MnFe₁₄Ge (manganese iron germanide) (Cmmm); r²SCAN; average volume per atom: 11.9 Å^3/atom
BrI₄Tl₅ (Immm); r2SCAN+rVV10; average volume per atom: 40.7 Å^3/atom
SrNdCuS₃ (strontium neodymium copper sulfide) (Pnma); r²SCAN; average volume per atom: 23.0 Å^3/atom
CaAgSb (Pnma); r²SCAN; average volume per atom: 25.0 Å^3/atom; vs measured: volume 24.75 Å³/atom (diffraction)
Cu₃SeTe₃Ti (R3m); r2SCAN+rVV10; average volume per atom: 24.2 Å^3/atom
C₁₆H₁₉IO₃S (P-1); r2SCAN+rVV10; average volume per atom: 9.5 Å^3/atom
FrCuCoS2 (I-4m2); r²SCAN; average volume per atom: 22.7 Å^3/atom
MgO₁₀P₂V₂ (C2/m); r2SCAN+U; average volume per atom: 12.2 Å^3/atom
Ti-Pt-Al compound Ti₂PtAl (P4/mmm); r²SCAN; average volume per atom: 15.6 Å^3/atom
NaLiCaBr₄ (sodium lithium calcium bromide) (Imma); r2SCAN+rVV10; average volume per atom: 28.4 Å^3/atom
Hf₃FeSi₃ (hafnium iron silicide) (C2/m); r²SCAN; average volume per atom: 16.0 Å^3/atom
Cu₃Ga₇Se₁₂ (copper gallium selenide) (Cm); r²SCAN; average volume per atom: 23.5 Å^3/atom
La-Mg-Zn compound La₂Mg₁₆Zn (R3m); r²SCAN; average volume per atom: 24.2 Å^3/atom
Ca-Ru-Ir-Ga compound CaRuIrGa₂ (P4/nmm); r²SCAN; average volume per atom: 18.1 Å^3/atom
Tl₂InPaSe₄ (thallium indium protactinium selenide) (P2/m); r2SCAN+rVV10; average volume per atom: 29.1 Å^3/atom
ScMn2Al5 (I4/mmm); r²SCAN; average volume per atom: 15.5 Å^3/atom
Pr2Fe12P7 (P3); r²SCAN; average volume per atom: 13.4 Å^3/atom
Rb₂BeF₄ (rubidium beryllium fluoride) (Pnma); r²SCAN; average volume per atom: 16.3 Å^3/atom; vs measured: volume 16.21 Å³/atom (diffraction)
Ba₂CeThS₆ (barium cerium thorium sulfide) (P2₁/c); r2SCAN+rVV10; average volume per atom: 28.9 Å^3/atom
CsAg₂MoBr₈ (cesium silver molybdenum bromide) (P-1); r2SCAN+U+rVV10; average volume per atom: 32.1 Å^3/atom
Au₂PRbS₄ (I222); r2SCAN+rVV10; average volume per atom: 25.1 Å^3/atom
C₆H₈Cl₂N₂Pd (P2/c); r2SCAN+rVV10; average volume per atom: 11.2 Å^3/atom; vs measured: volume 11.60 Å³/atom (296 K, diffraction)
Rb₃TlRu₂O₈ (rubidium thallium ruthenium oxide) (P-3m1); r²SCAN; average volume per atom: 19.9 Å^3/atom
Ca2Rh3Ir (P63/mmc); r²SCAN; average volume per atom: 17.5 Å^3/atom